Formula	Symmetry	System	Theory	Remark	Result	measured
Ta₅Nb₂	-	(101)-cut slab, t_film ≈ 10 Å, surface ∥ parent {710}_cubic, outermost Ta → W	HSE06	-	WF 3.74 eV	-
monoclinic Ba₂AgB₂O₆	C2/m	neutral V_Ag center, calculated in a cell of 66 atoms	HLE17	-	average DOS within approximately ±0.4 eV of the Fermi level 0.135 states/eV per atom	-
monoclinic FeAuSb₄	P2₁/c	-	PBEsol	-	volume per atom 22.0 A^3/atom	-
Hf4Cr2CN5	P-3m1	-	optB86b-vdW	-	average DOS within approximately ±0.4 eV of the Fermi level 0.315 states/eV per atom; spin polarization near the Fermi level -1.42 %; maximum spin magnetic moment on a single atom 2.258 Bohr magnetons	-
hexagonal YCuSi (112̄0)	P6₃/mmc	6.1 Å thin film	r2SCAN	-	theoretical band gap 0.00 eV	-
rhombohedral Zr₃Pt₄	R3̄	Al_Pt center (site 1 of 3), sublattice concentration 1/16	AM05	-	average DOS within approximately ±0.4 eV of the Fermi level 0.647 states/eV per atom	-
rhombohedral yttrium(III) oxide	R3̄c	-	PBEsol	-	formation energy per atom -3.61 eV atom⁻¹	Y2O3 (cubic, Ia-3): formation enthalpy -455.4 kcal/mol (298 K)
trigonal ordered Mg₀.₂₅Zn₀.₇₅Te (112̄0)	P3m1	10.8 Å thin film	r²SCAN+rVV10	-	theoretical band gap 2.44 eV	bulk Mg0.25Zn0.75Te (alloy, F-43m): band gap 2.4 eV (UV-vis-NIR transmittance)
Ta2CuPtPd12	I4/mmm	-	PET-OMAD-S (machine-learned potential)	-	formation energy per atom -0.35 eV atom⁻¹	-
monoclinic FeNi₄Al (100)	C2/m	3.8 Å thin film	r2SCAN	doubtful: it includes the strain energy of another functional's geometry	surface energy σ 2.41 J m-2	-
orthorhombic Mg₂Pt₅Sb	Pbam	-	SG4	-	average DOS within approximately ±0.4 eV of the Fermi level 0.363 states/eV per atom	-
Cu2Al	P-3m1	-	MS-B86bl	-	average DOS within approximately ±0.2 eV of the Fermi level 0.221 states/eV per atom	-
orthorhombic BaMg₂O₃ (100)	Immm	8.9 Å thin film	HISS	-	CBM depth below vacuum 1.43 eV	-
In3Ga4AlN8	Pm	neutral Al-on-Ga antisite (site 2 of 4), 32-atom cell	r2SCAN	-	mean radial displacement of the defect's first coordination shell (positive outward) -0.052 Å; maximum host-atom displacement 0.057 Å	-
triclinic ordered Sn₀.₅Ge₀.₄₃₇₅Si₀.₀₆₂₅	P1	Al_Ge center (site 6 of 7), sublattice concentration 1/14	r²SCAN+SOC	doubtful: it includes the strain energy of another functional's geometry	ΔE_sub -0.28 eV	-
tetragonal Ni₈Si	I4/mmm	neutral V_Ni center (next to 11 Ni and 1 Si), 27-atom simulation cell, Ni-rich chemical potentials	SevenNet-0 (machine-learned potential)	-	formation energy 1.05 eV	-
CrPd14Ag	P4/mmm	neutral Pd vacancy (site 4 of 5), 32-atom cell	PBEsol	-	average DOS within approximately ±0.4 eV of the Fermi level 1.348 states/eV per atom; spin polarization near the Fermi level 19.53 %; net μ_spin per cell 4.205 Bohr magnetons; maximum spin magnetic moment on a single atom 2.794 Bohr magnetons	-
Rh2In2Sn	P4/mbm	-	HISS+SOC	-	theoretical band gap 0.00 eV	-
L12 Fe₃Ga (311)	Pm3̄m	4.3 Å thin film	r²SCAN+rVV10	-	WF 4.62 eV	-
triclinic Ba₂MnCrP₄O₁₄	P1	-	PBEsol	-	volume per atom 13.2 A^3/atom	-
orthorhombic SrLaAuSTe₂ (010)	Cmcm	7.2 Å thin film	r2SCAN	-	CBM depth below vacuum 2.91 eV	-
tetragonal ScIr₂NiB	P4/mmm	neutral Ni_Sc center, 30-atom supercell, elemental reference states	PBEsol	-	formation energy 4.76 eV	-
BaIrRhP2	I-4m2	(100) surface, 3.9 Å film	HSE06	doubtful: it includes the strain energy of another functional's geometry	surface energy σ 1.13 J m-2	-
Ta2Nb5Co6	R-3m	(10-11) surface, 4.2 Å film	r2SCAN	-	average DOS within approximately ±0.2 eV of the Fermi level 1.010 states/eV per atom; spin polarization near the Fermi level -19.54 %; maximum spin magnetic moment on a single atom 1.423 Bohr magnetons	-
tetragonal RuNiGe₄	I4/mcm	-	PBEsol	-	average DOS within approximately ±0.4 eV of the Fermi level 0.407 states/eV per atom; arithmetic mean of the Voigt and Reuss shear moduli 58.18 GPa; aggregate Young's modulus Y (VRH) 154.7 GPa; second-order elastic constant C11 258.8 GPa; second-order elastic constant C12 74.46 GPa; second-order elastic constant C13 103.7 GPa	-
rhombohedral CaPS₃	R3̄	2D form, number of layers: 1	SCAN+rVV10	-	CBM depth below vacuum 3.88 eV	-
monoclinic ordered Hf₀.₇₅Ti₀.₂₅S₀.₅Se₁.₅	C2/m	2D form, number of layers: 1	optPBE-vdW	-	theoretical band gap 0.23 eV	-
rhombohedral Ca₂MnI₆	R3̄	-	BEEF-vdW	doubtful: it includes the strain energy of another functional's geometry	formation energy per atom -1.48 eV atom⁻¹	-
cubic uranium dinitride (111)	Fm3̄m	12.1 Å thin film	mTASK	-	ionisation energy 5.10 eV	-
tetragonal TiAuZn₂	P4/mmm	-	r2SCAN	-	average DOS within approximately ±0.4 eV of the Fermi level 0.794 states/eV per atom	-
tetragonal LiUN₂	I4₁/amd	-	r2SCAN	-	volume per atom 13.3 A^3/atom	volume 13.31 Å³/atom (diffraction)
trigonal RuCo₅	P3̄m1	Ir_Co center (site 4 of 5), doped with 3.33% iridium	r2SCAN	-	average DOS within approximately ±0.4 eV of the Fermi level 0.871 states/eV per atom; spin polarization near the Fermi level -50.34 %; net μ_spin per cell 52.1 Bohr magnetons; maximum spin magnetic moment on a single atom 1.921 Bohr magnetons	-